1. KCaTiCl6 (No. 15): r2SCAN+U+rVV10 volume 28.4 Å3/atom
2. ZrRh2 (C2/m): DFT-r2SCAN volume 16.0 Å3/atom
3. La4Y15Sc (P4/mmm): DFT-r2SCAN volume 34.1 Å3/atom
4. TbPdTl (P-62m): DFT-r2SCAN volume 22.1 Å3/atom [lab value: volume = 21.80 Å³/atom (diffraction)]
5. Sr3LaMn4O12 (Pmm2): r2SCAN+U volume 11.3 Å3/atom
6. ordered CrSe0.5S1.5 (No. 156): r2SCAN+rVV10 volume 17.8 Å3/atom
7. Rb3Y2US6 (No. 12): r2SCAN+rVV10 volume 27.6 Å3/atom
8. TiFeNiGa (No. 216): DFT-r2SCAN volume 12.5 Å3/atom
9. Pd6Pt2Sb (Immm): DFT-r2SCAN volume 16.0 Å3/atom
10. Mg3NbPd12 (P4/mmm): DFT-r2SCAN volume 15.2 Å3/atom
11. La3Mn2Si2N3 (I4/mmm): DFT-r2SCAN volume 16.7 Å3/atom
12. La2Au3Zn4Al (No. 115): DFT-r2SCAN volume 20.4 Å3/atom
13. C18H15NO6 (No. 2): r2SCAN+rVV10 volume 9.1 Å3/atom
14. LaCu2Si (R-3m): DFT-r2SCAN volume 18.5 Å3/atom
15. RhPt2Cu (No. 166): DFT-r2SCAN volume 14.1 Å3/atom
16. Sn2SbSe6 (No. 12): r2SCAN+rVV10 volume 26.5 Å3/atom
17. MgHfCoRh (No. 216): DFT-r2SCAN volume 15.3 Å3/atom
18. Sr3Pd3Sn (No. 63): DFT-r2SCAN volume 26.4 Å3/atom
19. TiNbAuZn (Pmmm): DFT-r2SCAN volume 16.3 Å3/atom
20. Ca3Bi2O (No. 63): r2SCAN+rVV10 volume 26.3 Å3/atom
21. MnGe2I6 (P-31m): r2SCAN+U+rVV10 volume 35.0 Å3/atom
22. Y5PtSb2 (No. 62): r2SCAN+rVV10 volume 27.1 Å3/atom
23. Ca3Rh2Zn3 (Pnma): DFT-r2SCAN volume 21.2 Å3/atom
24. Cs3Ac3USe8 (No. 166): r2SCAN+rVV10 volume 39.5 Å3/atom
25. Sr3AgIn (No. 63): DFT-r2SCAN volume 36.5 Å3/atom
26. Y2Cu3Si (No. 25): DFT-r2SCAN volume 18.4 Å3/atom
27. Y3NS3 (No. 62): DFT-r2SCAN volume 21.0 Å3/atom
28. Co2Zn2Ge (P4/mbm): DFT-r2SCAN volume 13.2 Å3/atom
29. SrAu6Bi2 (No. 71): DFT-r2SCAN volume 24.1 Å3/atom
30. Sr2Pt5Ag5 (No. 47): DFT-r2SCAN volume 19.8 Å3/atom
31. Li4NiSi2O7 (P1): r2SCAN+U volume 9.9 Å3/atom
32. NaMnIn2Cl5 (No. 36): r2SCAN+U+rVV10 volume 26.0 Å3/atom